Computed values

Calculations on ScY2Ga2N5 (Imm2) (on the lattice of ScIn2Ga2N5) with GGA-PBEsol yield a Debye temperature ΘD from the average sound velocity of 273.6 K.
With r²SCAN, we obtain for Cs2TlCl5 (I4mm) (+0.75% uniaxial strain along [110]) a hole conductivity effective mass (directional harmonic mean) of 2.289 m_0, a ΔE vs. the undeformed cell of 0.005 meV/atom and a uniaxial stress (+ tensile, − compressive) of 0.076 GPa.
With r²SCAN, we obtain for the Ti-V-Rh compound TiVRh (P2/c, no. 13) ((001) biaxial strain, ε = +3%) a first-shell V bond distance (max.) of 3.402 Å and a strain perpendicular to the (001) plane of -2.854 %.
Calculations on the Cr-Pt compound CrPt₅ (P4/mmm, no. 123) with MACE-MPA-0 (machine-learned potential) yield a softest optical mode frequency at q = 0 (negative if unstable) of 49.10 cm-1.
With GGA-PBEsol, we obtain for the Ta-Pd-Au compound TaPd₂Au (R3̄m, no. 166) a calculated VBM–CBM gap of 0.0 eV.
Calculations on Fe6Al2O (Fm-3m) with r²SCAN (remark: doubtful) yield a cell volume per atom of 12 Å³/atom.
Calculations on the sodium bismuth selenide Na₃BiSe₄ (C2/m, no. 12) (in the Ag₃BiSe₄ lattice) with HSE yield an electronic DOS in a window of about ±0.2 eV centered on the Fermi energy of 0.330 states/eV per atom.
With bond-order (force field), we obtain for SC16 GaAs (Pa3̄, no. 205) (+2% uniaxial strain parallel to [110]) a cell volume per atom of 21 Å³/atom. Measurements on unstrained GaAs (F-43m) find a volume of 22.59 Å³/atom (diffraction).